Calculated properties

tetragonal FePdOTe (P4/nmm, tetragonal), uniaxially strained by -1.5% along [110]
functional: HSE06
remark: doubtful: it relaxed to a cell whose proportions differ from the given one's by over 8%
N(E) within ~0.2 eV of E_F: 0.278 states/eV per atom
DOS spin polarization near E_F: -2.35 %
largest local magnetic moment (spin contribution): 3.786 Bohr magnetons
strain energy per atom: 2.874 meV/atom
stress along the uniaxial loading direction (positive for tension): -3.636 GPa

tetragonal InMgCa (P4/nmm, tetragonal), external pressure of 3 GPa
functional: PBEsol
volume: 25.3 Å³/atom

Rb2NiO2 (I4/mmm)
functional: HSE06
lattice constant a: 4.190 Å
lattice parameter c: 13.20 Å
ρ_calc: 3.749 g/cm³
average distance from each atom to its closest neighbor: 2.160 Å
mean nearest-neighbour (NN) distance of rubidium for a coordination number of 5: 2.961 Å
experimental value: a = 4.166, c = 13.146 Å (diffraction)

tetragonal MoWZr (I4mm, tetragonal)
functional: PBEsol
resistivity ρ at 300 K: 9.1 micro-ohm cm

rhombohedral Al7P5As2 (R3m, rhombohedral)
functional: PBEsol
heat of formation: -0.53 eV atom⁻¹

rhombohedral In4BSb5 (R3m, rhombohedral)
functional: r²SCAN
heat of formation: 0.05 eV atom⁻¹

rhombohedral Mg2SeTe (R-3m, rhombohedral)
functional: PBEsol
remark: doubtful
one-third of the trace of the high-frequency dielectric tensor: 8.103
zero-frequency electronic refractive index (directional average): 2.847

tetragonal CuCdTeF (P4/nmm, tetragonal)
functional: PBEsol
remark: without LO-TO splitting
highest optical phonon frequency at Γ: 284 1/cm

tetragonal GaPdNb (I4mm, tetragonal)
functional: AM05
N(E) within ~0.2 eV of E_F: 0.387 states/eV per atom
average Fermi velocity: 5.057 10⁵ m/s

orthorhombic Rh6Al2HfSc3 (Immm, orthorhombic)
functional: r²SCAN
N(E) within ~0.4 eV of E_F: 0.378 states/eV per atom
Voigt–Reuss–Hill shear modulus: 67.85 GPa
E_Hill: 180.3 GPa
highest Γ-point phonon frequency of the simulation cell: 304.1 1/cm
formation energy referenced to the Fm-3m phases of ScHfRh2 and ScAlRh2: 11.65 meV/atom
isotropic Poisson ratio (VRH): 0.329

tetragonal HfScMg (P4/nmm, tetragonal)
functional: r2SCAN-L
volume: 22.6 Å³/atom

orthorhombic InAg2Ba2 (Immm, orthorhombic)
functional: PET-MAD-S 1.6 (machine-learned potential)
bulk elastic modulus: 31 GPa